Task: estimate the HSE06@PBE result for the (11$\bar{2}$0) surface plane of CsBrF$_6$ (R$\bar{3}$, rhombohedral) (slab thickness = 8.0 Å).
Answer: computed lowest direct bandgap 5.262 eV

Q: What does HSE06@PBE give for ordered CdSe$_{0.5}$Te$_{0.5}$ (R3m, rhombohedral)?
A: The computed lowest direct bandgap is 0.939 eV.

Task: estimate the PBE0@PBE result for the (001) surface of baddeleyite-type NbNO (P21/c) (5.1 Å film).
Answer: computed lowest direct bandgap 3.761 eV
Experimentally, NbNO (P21/c) has a band gap of 2.1 eV (film).

Task: estimate the HSE06@PBE result for the (100) surface plane of AlPO$_4$ (I$\bar{4}$, tetragonal) (slab thickness = 10.1 Å).
Answer: computed lowest direct bandgap 5.752 eV

Task: estimate the HSE06@PBE result for Cd$_3$SSe$_2$ (Imm2, orthorhombic).
Answer: computed lowest direct bandgap 1.526 eV

Task: estimate the PBE+D3(BJ) result for AlGa$_2$PAs$_2$ (P3m1, trigonal).
Answer: computed lowest direct bandgap 1.148 eV

Q: What does DFT-PBE give for beta-Cu$_2$BaS$_2$?
A: The computed lowest direct bandgap is 0.493 eV.
Measurements on Cu2BaS2 (α, Pnma) find a band gap of 2.3 eV.

Task: estimate the DFT-r2SCAN result for the (001) surface of rock-salt AgCl (Fm-3m) (11.2 Å film).
Answer: computed lowest direct bandgap 2.679 eV
Experiment gives bulk AgCl (Fm-3m) a smallest direct gap of 5.15 eV (single crystal, direct transition at zone centre).